Computed values

GeIr3Nb3Si2Sn (Pm, No. 6)
functional: PET-OMat-S (machine-learned potential)
formation energy per atom: -0.35 eV/atom

CO6Si2 (C222, No. 21)
functional: PW91
atomic volume: 11.9 Å³/atom

C2MoSi (P3m1, No. 156)
functional: PET-OMat-S (machine-learned potential)
lowest ω_opt(Γ) (< 0 if imaginary): 142.3 cm^-1

BeCd2Se3 (P3m1, No. 156)
functional: r²SCAN+D3(BJ)
atomic volume: 24.3 Å³/atom

thallium gallium diselenide (TlGaSe2), nanosheet
functional: PBE
remark: doubtful
ionisation energy: 5.30 eV

SnTe4Zr (P-3m1, No. 164), -0.5% (0001) biaxial strain
functional: vdW-DF-cx
density of states within about 0.2 eV of the Fermi energy: 0.333 states/eV per atom

ordered In0.5Al0.5Sb (P3m1, No. 156), +0.75% strain applied along the [11-20] axis
functional: r2SCAN
energy difference ΔE with respect to the unstrained lattice: 0.409 meV/atom
uniaxial tensile stress (negative in compression): 0.535 GPa

barium zinc oxysulfide (BaZnOS) (Cmcm, No. 63), +3.6% (100) biaxial strain
functional: CHGNet 0.3.0 (machine-learned potential)
energy difference ΔE with respect to the unstrained lattice: 10.68 meV/atom
average in-plane stress (tensile positive): 2.369 GPa

indium monoselenide (InSe) (P63/mmc, No. 194)
functional: r2SCAN
formation energy per atom: -0.51 eV/atom
experiment: InSe (phase not stated): formation enthalpy = -118 kJ/mol (powder, 298.15 K, uncertainty 13 kJ/mol, auxiliary data not documented, oxygen combustion calorimetry)

WMo3O12 (Pm)
functional: PBE
electron band mass: 0.87 m_0

SiC (Cm)
functional: SevenNet-0 (machine-learned potential)
atomic volume: 10.6 Å³/atom
experiment: SiC (R3m): volume = 10.36 Å³/atom (diffraction)

Al3Pt2 (P-3m1, No. 164), -0.8% (0001) biaxial strain
functional: PBEsol
lattice parameter along the a axis: 4.174 Å
lattice parameter c: 5.208 Å
mass density: 9.957 g cm⁻³
mean nearest-neighbour distance: 2.513 Å
smallest first-neighbour distance of platinum: 2.502 Å
d_max from Pt to its first coordination shell: 2.962 Å
experiment: unstrained Al3Pt2 (Ni2Al3 type, P-3m1): a = 4.208, c = 5.172 Å; unstrained Al3Pt2 (phase not stated): density = 9.862 g/cm³ (phase stable below 1794 K, X-ray)

F3P3Y4 (P2/m, No. 10)
functional: SevenNet-0 (machine-learned potential)
lowest ω_opt(Γ) (< 0 if imaginary): -50.51 cm^-1

Al2GaN3 (Cm, No. 8), -1.2% strain applied along the [100] axis
functional: PBE
calculated lowest direct bandgap: 3.200 eV
experiment: Al2GaN3 (alloy, P63mc): band gap = 4.87 eV (film, optical transmittance and reflectance)

AgIn (P4mm, No. 99), P4mm symmetry prior to optimization
functional: PBE+D3
remark: doubtful
density of states within about 0.2 eV of the Fermi energy: 0.359 states/eV per atom

wurtzite beryllium oxide, +3% strain applied along the [11-20] axis
functional: Tersoff (force field)
energy difference ΔE with respect to the unstrained lattice: 8.954 meV/atom
uniaxial tensile stress (negative in compression): 12.88 GPa